Computed values

When ZnMgO$_2$ (P4/mmm, #123) (ε$_{biax}$ = +0.8% in the (110) plane) is calculated with PET-MAD-S 1.6 (machine-learned potential), the mean lattice thermal conductivity at 300 K is 15.38 W/(m K), the lattice thermal conductivity across the c axis at 300 K is 16.85 W/(m K), the lattice thermal conductivity along the c axis at 300 K is 12.44 W/(m K) and the mean lattice thermal conductivity at 300 K with a single isotope of each element is 15.75 W/(m K).

When cubic aluminium arsenide is calculated with PET-OMat-S (machine-learned potential), the mean lattice thermal conductivity at 300 K is 73.81 W/(m K) and the mean lattice thermal conductivity at 300 K with a single isotope of each element is 73.81 W/(m K). Experimentally, AlAs (F-43m) has a thermal conductivity of 84 W/(m K) (sphalerite, 300 K).

We ran PET-OMAD-S (machine-learned potential) on InAl2P2As (I-4m2) (+3% biaxial strain in the (001) plane) and found that its mean lattice thermal conductivity at 300 K is 23.36 W/(m K), its lattice thermal conductivity across the c axis at 300 K is 27.86 W/(m K) and its mean lattice thermal conductivity at 300 K with a single isotope of each element is 23.40 W/(m K).

We ran PET-MAD-S 1.6 (machine-learned potential) on Ruddlesden-Popper Ba2SnO4 (I4/mmm) (at 4.5 GPa) and found that its mean lattice thermal conductivity at 300 K is 8.050 W/(m K), its lattice thermal conductivity across the c axis at 300 K is 8.840 W/(m K), its lattice thermal conductivity along the c axis at 300 K is 6.469 W/(m K) and its mean lattice thermal conductivity at 300 K with a single isotope of each element is 8.116 W/(m K).

We ran PET-MAD-S 1.6 (machine-learned potential) on zinc blende boron monophosphide (ε$_{biax}$ = -1.5% in the (111) plane) and found that its mean lattice thermal conductivity at 300 K is 538.0 W/(m K), its lattice thermal conductivity across the c axis at 300 K is 542.7 W/(m K), its lattice thermal conductivity along the c axis at 300 K is 528.5 W/(m K) and its mean lattice thermal conductivity at 300 K with a single isotope of each element is 599.0 W/(m K). In the lab, unstrained BP (F-43m) shows a thermal conductivity of 350 W/(m K) (300 K) and a thermal conductivity of 490 W/(m K) (295 K, time-domain thermoreflectance).

When ScAl3N4 (P3m1) is calculated with PET-OMAD-S (machine-learned potential), the mean lattice thermal conductivity at 300 K is 92.12 W/(m K), the lattice thermal conductivity across the c axis at 300 K is 114.4 W/(m K), the lattice thermal conductivity along the c axis at 300 K is 47.51 W/(m K) and the mean lattice thermal conductivity at 300 K with a single isotope of each element is 92.19 W/(m K).

We ran PET-OMAD-S (machine-learned potential) on beryllium telluride (BeTe) (F-43m, #216) (ε$_{biax}$ = +2.25% in the (001) plane) and found that its mean lattice thermal conductivity at 300 K is 75.08 W/(m K), its lattice thermal conductivity across the c axis at 300 K is 75.74 W/(m K), its lattice thermal conductivity along the c axis at 300 K is 73.76 W/(m K) and its mean lattice thermal conductivity at 300 K with a single isotope of each element is 144.3 W/(m K).

We ran PET-OMat-S+D3(BJ) (machine-learned potential) on zinc blende cadmium monosulfide (uniaxial strain ∥ [111]: +1.2%) and found that its mean lattice thermal conductivity at 300 K is 15.63 W/(m K), its lattice thermal conductivity across the c axis at 300 K is 15.09 W/(m K), its lattice thermal conductivity along the c axis at 300 K is 16.72 W/(m K) and its mean lattice thermal conductivity at 300 K with a single isotope of each element is 16.53 W/(m K). In experiments on unstrained CdS (P63mc), the thermal conductivity is 15.91 W/(m K) (298 K). In experiments on unstrained CdS (greenockite, P63mc), the thermal conductivity is 14 W/(m K) (in the basal plane). In experiments on unstrained CdS (wurtzite, P63mc), the thermal conductivity is 0.2 W/(cm K) (along c).